[r2SCAN+rVV10] In2AlN3 (Cmc21): volume = 13.5 Å³ per atom
[DFT-r2SCAN] rhombohedral Pd₃Ge₄ (R3̄m, rhombohedral): volume = 17.4 Å³ per atom
[rev-vdW-DF2] orthorhombic GaAsSe (Pnma, orthorhombic): volume = 24.8 Å³ per atom
[r2SCAN+rVV10] monoclinic NaSi₂P₃ (Cc, monoclinic): volume = 20.2 Å³ per atom
[r2SCAN+rVV10] trigonal Pb₂EuI₆ (P3̄1m, trigonal): volume = 42.8 Å³ per atom
[r2SCAN+rVV10] hexagonal ErCl₃ (erbium chloride) (P6₃/mmc, hexagonal): volume = 31.0 Å³ per atom
[DFT-r2SCAN] HfN (P-6m2): volume = 12.0 Å³ per atom [experimental value: HfN (Fm-3m): volume = 11.53 Å³/atom (diffraction)]
[r2SCAN+rVV10] triclinic Sc₄In₂O₉ (P1̄, triclinic): volume = 11.9 Å³ per atom
[DFT-r2SCAN] monoclinic SrLaMgRuO₆ (Pc, monoclinic): volume = 12.2 Å³ per atom
[r2SCAN+rVV10] cubic In₃S₄ (P4̄3m, cubic): volume = 27.1 Å³ per atom [experimental value: In3S4 (Fd-3m): volume = 22.02 Å³/atom (diffraction)]
[DFT-HSE06] La2ZnO4 (P42/ncm): volume = 14.1 Å³ per atom
[DFT-r2SCAN] tetragonal Fe₄AlSi₃ (P4/mmm, tetragonal): volume = 10.3 Å³ per atom
[DFT-HSE06] tetragonal Sr₂GaTaO₆ (strontium gallium tantalate) (I4/m, tetragonal): volume = 12.2 Å³ per atom [experimental value: volume = 12.27 Å³/atom (298 K, diffraction)]
[DFT-r2SCAN] Ca4Ti3SnSi4O20 (P-1): volume = 11.7 Å³ per atom
[r2SCAN+rVV10] ZrZn2Ge2 (Cmcm): volume = 16.4 Å³ per atom
[DFT-r2SCAN] tetragonal Ba₄Sc₃O₁₀ (I4/mmm, tetragonal): volume = 15.4 Å³ per atom
[DFT-HSE06] orthorhombic CdAlSbTe (Pca2₁, orthorhombic): volume = 32.0 Å³ per atom
[r2SCAN+U] rhombohedral MgNiF₆ (R3̄, rhombohedral): volume = 11.0 Å³ per atom
[DFT-r2SCAN] GdRu3B2 (P6/mmm): volume = 13.2 Å³ per atom [experimental value: volume = 13.17 Å³/atom (diffraction)]
[DFT-HSE06] tetragonal Al₂GeTe (I4̄2d, tetragonal): volume = 26.8 Å³ per atom
[DFT-r2SCAN] Pt4SeS3 (P-4m2): volume = 19.4 Å³ per atom
[DFT-r2SCAN] rhombohedral BaAl₂Sb₂O₇ (R32, rhombohedral): volume = 17.2 Å³ per atom
[DFT-r2SCAN] tetragonal Be₂SnGeP₄ (I4̄, tetragonal): volume = 18.7 Å³ per atom
[r2SCAN+U] monoclinic Li₄Ni(PO₄)₂ (P2₁/c, monoclinic): volume = 10.7 Å³ per atom
[DFT-HSE06] BiMg2O2(AsO4) (Cmcm): volume = 13.2 Å³ per atom
[DFT-HSE06] Zn2SnS4 (I-42m): volume = 23.0 Å³ per atom
[DFT-HSE06] orthorhombic Ra₂Sn (Pnma, orthorhombic): volume = 48.7 Å³ per atom
[DFT-HSE06] Ba3Ga3NbSi2O14 (P321): volume = 14.3 Å³ per atom
[DFT-HSE06] LaYO2(O2) (Cm): volume = 14.1 Å³ per atom
[DFT-r2SCAN] AgCu2AsTe4 (I-42m): volume = 28.0 Å³ per atom
[DFT-HSE06] CuGeAsS (Pmn21): volume = 20.4 Å³ per atom
[DFT-r2SCAN] tetragonal Ca₃Fe₂Zr₂SiO₁₂ (I4₁/acd, tetragonal): volume = 12.5 Å³ per atom